* Li3Be2(PO4)F4 (R3), start: r²SCAN: GW (G0W0@r2SCAN) calculated energy band gap 10.5 eV
* Sr3ScInSb4 (Pmn21): r²SCAN formation energy from the elements -1.0 eV/atom
* Nb4BeSi (P4/mcc), (310) facet: r²SCAN vacuum work function 4.0 eV
* SiSe2 (P42/nmc): r2SCAN+rVV10 formation energy from the elements -0.4 eV/atom [experimental value: SiSe2 (Ibam): formation enthalpy -180 kJ/mol, or -0.61 eV/atom (298 K, thermochemical tables)]
* Ba3Sr6La6Al6Re4O35 (Immm): HSE calculated energy band gap 2.8 eV
* Y2Mn2Te5 (C2/m): r2SCAN+rVV10 calculated density 5.66 g/cc, ΔE vs. competing phases 55 meV atom⁻¹, E_coh per atom 4.26 eV/atom
* Sc2SiTe5 (P4/mmm): r2SCAN+rVV10 atomic volume 27 Å3/atom
* Ni2SiO5 (P21/c): r2SCAN+U calculated density 4.33 g/cc, ΔE vs. competing phases 139 meV atom⁻¹, D(EF) 0.07 per eV per atom
* Ca3ZrGe3TeO14 (R-3m): r²SCAN atomic volume 11 Å3/atom
* CaCoCrVSe6 (P1): r²SCAN atomic volume 21 Å3/atom
* MgTa2O4 (Pm), no spin: r²SCAN calculated density 8.97 g/cc, E_coh per atom 6.65 eV/atom
* CaNiPd2 (P4/mmm), (212) facet: GGA-PBEsol vacuum work function 3.8 eV
* Ta2MnCo3 (P63/mmc), (21-30) facet: r2SCAN+rVV10 surface energy σ 3.2 J/m^2
* LuCr2Mo5O12 (R3): r2SCAN+U formation energy from the elements -2.3 eV/atom
* NiMoN2 (R3m): r²SCAN bulk modulus 287 GPa
* MgGeP2 (P-3m1): the learned potential PET-MAD, at its own relaxed structure and not DFT's MLIP-relaxed volume 22.34 Å3/atom, MLIP formation energy (MLIP-relaxed structures) -0.143 eV/atom, energy relative to competing phases from a machine-learning potential at its own optimized geometries 258 meV atom⁻¹
* MoSi2-type FeAl2 (I4/mmm): r²SCAN bulk modulus 126 GPa
* FeCo2Zn (Fm-3m): GGA-PBEsol atomic volume 11 Å3/atom
* cubic SrCrO3: r²SCAN calculated density 5.63 g/cc, ΔE vs. competing phases 23 meV atom⁻¹, E_coh per atom 5.44 eV/atom, D(EF) 0.45 per eV per atom
* NaTa2Se (P4/nmm), no spin: r²SCAN bulk modulus 56 GPa
* Li2Mn2GeO5 (Cmc21): r2SCAN+U, by a search for non-collinear orders total magnetic moment allowing for noncollinear order 0.00 μB per formula unit
* Na2HfS3 (Cmcm): HSE magnetic moment 0.0 Bohr magnetons per atom
* MnPtGe (Pnma): r²SCAN bulk modulus 138 GPa
* Zr2TiO6 (C2/c), (111) facet: r²SCAN surface energy σ 0.8 J/m^2
* PtZn2 (P63/mmc), no spin: r²SCAN formation energy from the elements -0.4 eV/atom
* Sr4CoFeGa2As2O6 (P-4m2): r²SCAN calculated density 5.78 g/cc, E_coh per atom 4.87 eV/atom
* Zr3TaWN3 (P4/nmm): r²SCAN shear modulus 130.2 GPa, elastic modulus 334 GPa
* SmScRu2Si2 (Pmn21): r²SCAN bulk modulus 140 GPa
* NbAu7 (Pmmm): the learned potential PET-MAD, at its own relaxed structure and not DFT's MLIP-relaxed volume 17.87 Å3/atom, MLIP formation energy (MLIP-relaxed structures) 0.000 eV/atom, energy relative to competing phases from a machine-learning potential at its own optimized geometries 57 meV atom⁻¹
* LiFe3Ni3SiP3 (Amm2): r²SCAN bulk modulus 142 GPa
* MnCrVS3 (P6322): r2SCAN+rVV10 calculated energy band gap 0.0 eV
* BiGa2OF7 (Imm2): r²SCAN atomic volume 14 Å3/atom